(0 0 1)-oriented NaCl-type SnAs surface, 11.4 Å thick
functional: WC
remark: doubtful
surface energy: 0.55 J/m2

NaGa₄ in I4/mmm, tetragonal, Cd-on-Na substitution, 1 in every 5 substituted
functional: DFT-r2SCAN
density of states within about 0.4 eV of the Fermi level: 0.242 states/eV per atom

1T-TiSe₂
functional: PBE+D3(BJ)
density of states within about 0.4 eV of the Fermi level: 0.318 states/eV per atom

ordered RbCd₄As₁.₅P₁.₅ in P2/m, monoclinic
functional: SevenNet-l3i5 (machine-learned potential)
shear modulus (Hill average): 14.03 GPa
Young's modulus (Hill average): 36.34 GPa
highest zone-centre vibration of the computed cell: 244.9 cm⁻¹
energy of mixing from RbCd4As3 and RbCd4P3 in the R-3m structure: 4.433 meV/atom
Poisson's ratio (Hill average): 0.295
longitudinal speed of sound in a polycrystal: 3.036 km/s

Zr8N8Cl6IBr, sheet
functional: r2SCAN+D3(BJ)-ATM
remark: doubtful
electron affinity: 4.56 eV

Ir
functional: DFT (LDA)
density of states within about 0.4 eV of the Fermi level: 0.906 states/eV per atom
shear modulus (Hill average): 232.6 GPa
Young's modulus (Hill average): 579.9 GPa
elastic constant C11: 614.3 GPa
elastic constant C12: 264.4 GPa
elastic constant C44: 281.5 GPa
measured: shear modulus = 214 GPa, Young's modulus = 517 GPa (polycrystal, annealed), C11 = 580 GPa (single crystal, 300 K), C12 = 242 GPa (single crystal, 300 K), C44 = 268.82 GPa (single crystal, 298 K)

RuAl, (110) film, about 12 Å thick, with Zr for the outermost Al
functional: DFT-PBEsol
density of states within about 0.2 eV of the Fermi level: 0.767 states/eV per atom

Ca3NbO4 in Pm-3m, Lu substituting for Ca, 1 in 12
functional: r2SCAN+SOC
density of states within about 0.4 eV of the Fermi level: 0.397 states/eV per atom

(0 1 0)-oriented ordered GaP₀.₂₅As₀.₇₅ surface in Cm, monoclinic, 8.0 Å thick
functional: MS2
computed smallest direct gap: 1.662 eV
measured: GaP0.25As0.75 (alloy, F-43m): band gap = 1.72 eV (film, photoluminescence)

ordered Mo₀.₂₅W₀.₇₅Te₂, 2D sheet
functional: DFT-PBE
work function: 4.48 eV

ordered Zr₀.₅Ti₀.₅O₂ in I4̄m2, tetragonal, neutral Zr vacancy, -1% biaxial (001) strain, 30-atom supercell, elemental reference states
functional: MACE-MPA-0 (machine-learned potential)
defect formation energy: 14.30 eV

B2 FeCo in Pm-3m
functional: optB88-vdW
elastic Debye temperature: 458.5 K

rutile VO2 in P42/mnm, (100) surface, 4.6 Å film
functional: DFT-PBE
mean distance to the nearest neighbour: 1.803 Å
distance between the film's outermost nuclei: 4.196 Å
shortest distance between two atoms: 1.799 Å

LaRh2B2C in I4/mmm, (100) surface, 7.7 Å film
functional: DFT-r2SCAN
work function: 3.91 eV

Al2Ga2As3Sb in Pmm2
functional: DFT-PBEsol
volume: 24.3 Å³/atom

BiSc₂SbSe₂Te₄ in Pm, monoclinic
functional: DFT-PBEsol
remark: doubtful: it includes the strain energy of another functional's geometry
energy of formation: -0.72 eV/atom

NaTaO3 in R3c, (11-20) surface, 11.0 Å film
functional: PBE0@PBE
ionization energy: 8.10 eV

C, sheet
functional: DFT-HSE06
remark: doubtful
work function: 4.27 eV

Hf2MnCo in P4/mmm, (110) surface, 8.8 Å film
functional: DFT-PBEsol
remark: doubtful
density of states within about 0.2 eV of the Fermi level: 1.223 states/eV per atom

(1 1 0)-oriented PdAu surface in Pm3̄m, cubic, 6.8 Å thick
functional: DFT (LDA)
work function: 5.56 eV

Hf₂S in P6₃/mmc, hexagonal
functional: DFT-PBEsol
density of states within about 0.4 eV of the Fermi level: 0.433 states/eV per atom

(112̄0)-oriented Mg₃O₂Se surface in P3̄m1, trigonal, 9.9 Å thick
functional: SevenNet-l3i5 (machine-learned potential)
surface energy: 0.19 J/m2

(0 1 0)-oriented Ge₂SiN₄ surface in P2₁/m, monoclinic, 7.6 Å thick
functional: HSE06@PBE
computed smallest direct gap: 2.174 eV

(112̄0)-oriented AlB₂ surface in P6/mmm, hexagonal, 6.0 Å thick
functional: DFT-PBE
density of states within about 0.2 eV of the Fermi level: 0.235 states/eV per atom